Task: estimate the PBEsol result for orthorhombic ordered Sc0.5In0.5N in Pmn2_1 (2/2 SL).
Answer: atomic volume 14.8 Å³/atom

Task: estimate the r²SCAN+D3(BJ) result for TaNbS4 in P-3m1 (2 + 2 superlattice).
Answer: ΔH_f -1.28 eV/atom

Q: What does HSE06 give for orthorhombic Mg2La3Sn in Cmmm?
A: The DOS within ~0.4 eV of E_F is 0.679 states/eV per atom.

Q: What does r2SCAN give for tetragonal W2IrCo in P4/mmm?
A: The ρ is 18.34 g/cm^3, the average nearest-neighbor distance is 2.699 Å, the cell length a is 3.817 Å, the unit-cell parameter c is 3.845 Å and the mean interatomic distance between tungsten and its 12 nearest neighbouring atoms is 2.706 Å.

Task: estimate the PBEsol result for monoclinic Ta2CoAgCu4 in P2_1/m (2/2 SL).
Answer: DOS within ~0.4 eV of E_F 0.526 states/eV per atom

Q: What does rev-vdW-DF2 give for trigonal Ge2InGaBi2Se2 in P3m1 (1/1 SL)?
A: The ΔH_f is -0.16 eV/atom.

Task: estimate the r2SCAN result for tetragonal Y4AgAuMg2 in P4/mmm (1/1 SL).
Answer: DOS within ~0.4 eV of E_F 0.811 states/eV per atom

Task: estimate the PBEsol result for tetragonal TaSi2 in I4/mmm.
Answer: atomic volume 14.4 Å³/atom
Experimentally, TaSi2 (P6422) has a volume of 14.47 Å³/atom (diffraction).

Q: What does PBE0 give for hexagonal BaAgSb in P6_3/mmc (remark: doubtful: the k-mesh, or the interpolation on it, may be too coarse)?
A: The calculated bandgap energy is 1.27 eV.

Q: What does vdW-DF2 give for TiGaRuIr in R-3m (4 + 4 superlattice)?
A: The DOS within ~0.4 eV of E_F is 0.413 states/eV per atom.

Q: What does r2SCAN give for trigonal Ca2Ni3CuSiGe in P3m1 (1/1 SL)?
A: The atomic volume is 17.3 Å³/atom.

Task: estimate the r2SCAN result for trigonal Ag2SnAs2 in P-3m1.
Answer: DOS within ~0.4 eV of E_F 0.391 states/eV per atom

Task: estimate the LDA result for B19 WIr in Pmma.
Answer: DOS within ~0.4 eV of E_F 0.646 states/eV per atom

Task: estimate the BLYP+U result for Ba2MoWO8 in I-4 (1 + 1 superlattice) (remark: doubtful).
Answer: average electron effective mass 1.84 m_e

Q: What does rVV10 give for an ultrathin sheet of SiP (bilayer, 180° twist, P on top of Si)?
A: The interlayer binding energy of the bilayer is 0.354 J m-2.

Q: What does LDA give for monoclinic SnPbO2 in Pm (3/3 SL)?
A: The average electron effective mass is 0.33 m_e.

Task: estimate the HSE06+D3 result for monoclinic Mo3WTe2S2Se4 in Pm (4/4 SL).
Answer: atomic volume 20.8 Å³/atom

Q: What does PBEsol give for tetragonal BaCrNiAs2 in I-4m2?
A: The cell length a is 3.917 Å, the unit-cell parameter c is 12.95 Å, the ρ is 6.650 g/cm^3, the average nearest-neighbor distance is 2.574 Å and the mean interatomic distance between chromium and its 4 nearest neighbouring atoms is 2.380 Å.

Q: What does LDA give for tetragonal ordered InBr0.5Cl0.5 in P4/mmm (1/1 SL)?
A: The calculated bandgap energy is 0.44 eV.

Q: What does PBEsol give for Sn2MoWO8 in Pmm2 (2 + 2 superlattice)?
A: The atomic volume is 12.0 Å³/atom.

Q: What does HSE06 give for FeReAu2Ga4 in Pmm2 (1 + 1 superlattice)?
A: The DOS within ~0.4 eV of E_F is 0.268 states/eV per atom, the spin polarization near E_F is 2.99 % and the largest local magnetic moment (spin contribution) is 3.004 μ_B.

Q: What does PBEsol give for tetragonal W4Ni in I4/m?
A: The cell length a is 6.802 Å, the unit-cell parameter c is 3.207 Å, the ρ is 17.77 g/cm^3, the average nearest-neighbor distance is 2.658 Å and the mean interatomic distance between nickel and its 8 nearest neighbouring atoms is 2.672 Å.

Q: What does LDA give for trigonal Ca2MgH6 in P-3m1 (remark: doubtful)?
A: The average electron effective mass is 0.43 m_e.

Q: What does HISS give for zircon-type GdVO4?
A: The average electron effective mass is 1.03 m_e.

Task: estimate the HSE06 result for tetragonal ZrTiSi2O8 in I-4m2 (1/1 SL).
Answer: atomic volume 10.3 Å³/atom

Task: estimate the PBEsol result for orthorhombic CaMgSn2O6 in Amm2 (1/1 SL).
Answer: average electron effective mass 0.27 m_e

Task: estimate the r²SCAN+rVV10 result for monoclinic Cs2NiRhS4 in P2/c (2/2 SL).
Answer: magnetic moment per atom 0.12 μB per atom

Task: estimate the r2SCAN result for orthorhombic TiNi5 in Cmmm.
Answer: ΔH_f -0.26 eV/atom

Task: estimate the LDA result for orthorhombic Ti2AgAu in Pmm2 (1/1 SL) (remark: doubtful: the result may owe much to the strain of another method's geometry).
Answer: magnetic moment per atom 0.28 μB per atom

Task: estimate the PBEsol result for orthorhombic ordered Al0.5Ga0.5 in Amm2 (3/3 SL).
Answer: atomic volume 17.5 Å³/atom

Q: What does HSE06 give for monoclinic ordered Hf0.5Zr0.5O2 in P2_1 (2/2 SL)?
A: The mean interatomic distance between hafnium and its 7 nearest neighbouring atoms is 2.156 Å and the mean interatomic distance between zirconium and its 7 nearest neighbouring atoms is 2.167 Å.

Q: What does r2SCAN give for orthorhombic Mg4TiIn in Amm2?
A: The calculated bandgap energy is 0.00 eV.